{"compound": "ZrSiC2", "space_group": "P3m1, No. 156", "system": "+2.4% uniaxial strain along [11-20]", "method": "DFT-PBEsol", "cell volume per atom [Å3/atom]": 13}
{"compound": "zinc-blende cadmium selenide", "method": "DFT-PBEsol", "cell volume per atom [Å3/atom]": 28, "lab value": "CdSe (P63mc): volume = 28.05 Å³/atom (diffraction)"}
{"compound": "Al2Ir", "space_group": "P4/mmm, No. 123", "method": "DFT-PBEsol", "cell volume per atom [Å3/atom]": 17}
{"compound": "copper", "space_group": "Fm-3m, No. 225", "system": "+3% uniaxial strain along [111]", "method": "DFT-PBE", "cell volume per atom [Å3/atom]": 12, "lab value": "unstrained Cu (Fm-3m): volume = 11.81 Å³/atom (diffraction)"}
{"compound": "scheelite-type SrMoO4", "space_group": "I41/a", "method": "DFT-PBEsol", "cell volume per atom [Å3/atom]": 14, "lab value": "volume = 14.71 Å³/atom (diffraction)"}
{"compound": "RuIrGeSi", "space_group": "P4mm", "method": "AM05", "cell volume per atom [Å3/atom]": 13}
{"compound": "Ti2Ag", "space_group": "I4/mmm, No. 139", "method": "DFT-PBEsol", "cell volume per atom [Å3/atom]": 17}
{"compound": "ZrTa2C3", "space_group": "P-3m1, No. 164", "method": "PET-OMat-S (machine-learned potential)", "cell volume per atom [Å3/atom]": 12}
{"compound": "3C-silicon carbide", "space_group": "F-43m, No. 216", "system": "+2% biaxial strain in the (110) plane", "method": "SCAN", "cell volume per atom [Å3/atom]": 11, "lab value": "unstrained SiC (F-43m): volume = 10.35 Å³/atom (diffraction)"}
{"compound": "rock-salt calcium oxide", "system": "at 4 GPa", "method": "PET-OMAD-S (machine-learned potential)", "cell volume per atom [Å3/atom]": 13, "lab value": "CaO (Fm-3m) at ambient pressure: volume = 13.91 Å³/atom (diffraction)"}
{"compound": "B2AlP2Sb", "space_group": "P3m1, No. 156", "method": "DFT-PBEsol", "cell volume per atom [Å3/atom]": 17}
{"compound": "HfNiGe", "space_group": "F-43m", "system": "-2.4% biaxial strain in the (001) plane", "method": "DFT-r2SCAN", "cell volume per atom [Å3/atom]": 16}
{"compound": "Rb", "space_group": "Im-3m", "system": "at 2 GPa", "method": "PET-OMAD-S (machine-learned potential)", "cell volume per atom [Å3/atom]": 58, "lab value": "Rb (Im-3m) at ambient pressure: volume = 88.56 Å³/atom (90 K, diffraction)"}
{"compound": "GaAlBAs3", "space_group": "P3m1", "method": "WC", "cell volume per atom [Å3/atom]": 20}
{"compound": "WIr2Ti", "space_group": "P4/mmm", "method": "DFT-PBEsol", "cell volume per atom [Å3/atom]": 15}
{"compound": "half-Heusler titanium cobalt antimonide", "space_group": "F-43m, No. 216", "method": "DFT-PBEsol", "cell volume per atom [Å3/atom]": 16}
{"compound": "Ti2CuAl", "space_group": "I4/mmm", "method": "PET-MAD-S 1.6 (machine-learned potential)", "cell volume per atom [Å3/atom]": 15}
{"compound": "KF", "space_group": "Fm-3m", "method": "DFT-PBE", "cell volume per atom [Å3/atom]": 20, "lab value": "volume = 19.11 Å³/atom (diffraction)"}
{"compound": "Zn2HgSeTe2", "space_group": "I-4m2, No. 119", "method": "Stillinger-Weber (force field)", "cell volume per atom [Å3/atom]": 28}
{"compound": "potassium hydride", "space_group": "Fm-3m, No. 225", "method": "DFT-PBE", "cell volume per atom [Å3/atom]": 23, "lab value": "volume = 23.15 Å³/atom (diffraction)"}
{"compound": "TiNb", "space_group": "Pm-3m", "method": "PBEsol+SOC", "cell volume per atom [Å3/atom]": 17}
{"compound": "CaSn", "space_group": "Cmcm, No. 63", "method": "DFT-PBEsol", "cell volume per atom [Å3/atom]": 29}
{"compound": "antifluorite rubidium selenide", "space_group": "Fm-3m, No. 225", "method": "DFT (LDA)", "cell volume per atom [Å3/atom]": 39, "lab value": "volume = 42.97 Å³/atom (diffraction)"}
{"compound": "wurtzite aluminum nitride", "method": "DFT-PBEsol", "cell volume per atom [Å3/atom]": 10, "lab value": "volume = 10.43 Å³/atom (diffraction)"}